Computed values

Crystal  Symmetry  Case  Theory  Remark  Atomic volume [Å³ per atom]  observed
Ti4CN3  No. 12  -0.8% [100] uniaxial strain  PBEsol  -  9  -
LaYNb2O8  No. 5  -0.5% [010] uniaxial strain  MACE-MPA-0 (machine-learned potential)  -  14  -
GdRh4In2Ge4  No. 121  -  PBE+U  -  19  -
YSc2InN4  I-4m2  -2% uniaxial strain along [110]  PET-OMat-S (machine-learned potential)  -  13  -
LiCuGa2S4  Fmm2  -  PBEsol  -  19  -
Ru3Pt  No. 221  -  CHGNet 0.3.0 (machine-learned potential)  -  14  -
TiMo3N4  No. 187  (11-20) biaxial strain, ε = +3%  r2SCAN  -  10  -
VSiC2  P63mc  -2.25% uniaxial strain along [1-100]  MACE-MPA-0 (machine-learned potential)  -  11  -
KInOSe  No. 25  +1.2% [100] uniaxial strain  MACE-MPA-0 (machine-learned potential)  -  27  -
Au3Zn  No. 221  -  PET-OMat-S (machine-learned potential)  -  17  Au3Zn (Cmce): volume 16.26 Å³/atom (diffraction)
InGaAl4N6  No. 8  (010) biaxial strain, ε = -2%  PET-MAD-S 1.6 (machine-learned potential)  -  11  -
rock-salt tin monotelluride  -  -  SevenNet-l3i5 (machine-learned potential)  -  33  volume 31.11 Å³/atom (diffraction)
cristobalite-like boron orthophosphate  -  -0.5% [100] uniaxial strain  MACE-MPA-0 (machine-learned potential)  -  11  unstrained BPO4 (I-4): volume 10.38 Å³/atom (diffraction)
zinc telluride  No. 180  -  LDA+U+SOC  -  24  ZnTe (F-43m): volume 28.22 Å³/atom (diffraction)
ordered InAs0.75Sb0.25  No. 38  (001) biaxial strain, ε = -1.5%  PET-OMat-S (machine-learned potential)  -  31  -
Mn3Pt3Ni2  No. 99  -  PBEsol  not the ground state  13  -
K5AuAs2  No. 194  (10-10) biaxial strain, ε = +0.8%  PBEsol  -  34  unstrained K5AuAs2 (P63/mmc): volume 34.15 Å³/atom (diffraction)
K2NaCl3  P-3m1  +1.5% biaxial strain in the (0001) plane  PBE  -  29  -
Rb2OsBr6  Fm-3m  -  PBEsol  -  31  -
ordered Mg0.5Zn0.5O  No. 166  -1.5% [0001] uniaxial strain  PET-OMat-S+D3(BJ) (machine-learned potential)  -  10  -
HfW2Mo3N6  No. 164  -  PBEsol  -  10  -
Mo2GaC MAX phase  No. 194  -  r2SCAN  -  13  -
C15 ScIr2  No. 227  (110) biaxial strain, ε = -0.8%  MACE-MPA-0 (machine-learned potential)  -  17  unstrained ScIr2 (Fd-3m): volume 16.53 Å³/atom (diffraction)
tetragonal SRO327  -  -  PBEsol  -  13  volume 12.96 Å³/atom (diffraction)
Cu4InGe  No. 187  -  PBE  -  15  -
Y3InN4  No. 166  -2.4% [0001] uniaxial strain  PBEsol  -  14  -
hcp yttrium  No. 194  under 8 GPa pressure  LDA  -  26  Y (P63/mmc) at ambient pressure: volume 33.18 Å³/atom (diffraction)
MoGeSi  No. 63  (010) biaxial strain, ε = +2%  PET-MAD-S 1.6 (machine-learned potential)  -  15  -
Ca3Au8  No. 229  under 3 GPa pressure  PBEsol  -  21  -
Pb3ZnTe4  No. 166  under 6 GPa pressure  CHGNet 0.3.0 (machine-learned potential)  -  29  -
MnP-type palladium monogermanide  -  -  AM05  -  16  volume 15.75 Å³/atom (diffraction)
LaAlPAs  No. 156  -  MACE-MPA-0 (machine-learned potential)  -  28  -